Formula, Space group, System, Method, Remark, top zone-centre optical mode [cm^-1], experiment
NbRu2, Fd-3m, -, MACE-MPA-0 (machine-learned potential), without LO-TO splitting, 263, -
wurtzite InP, P63mc, -, LDA, without LO-TO splitting, 336, "InP (zinc blende (B3), F-43m): highest zone-centre phonon 306.9 cm⁻¹ (confocal micro-Raman)"
HgHfPd, "P4/nmm, tetragonal", at the lattice parameters of MgHfPd, r²SCAN, without LO-TO splitting, 180, -
Zr6Ti4ZnAg, "I4/mmm, tetragonal", -, GGA-PBEsol, without LO-TO splitting, 230, -
ZnHfSiO5, C2/c, -, r²SCAN, without LO-TO splitting, 1009, -
Ga4AlP5, "Imm2, orthorhombic", -, GGA-PBEsol, without LO-TO splitting, 438, -
Pt6SnPb5, "R32, rhombohedral", -, r²SCAN, without LO-TO splitting, 167, -
Sr2MgAlIn2, "Cm, monoclinic", +2.25% strain applied along the [010] axis, PET-OMAD-S (machine-learned potential), without LO-TO splitting, 229, -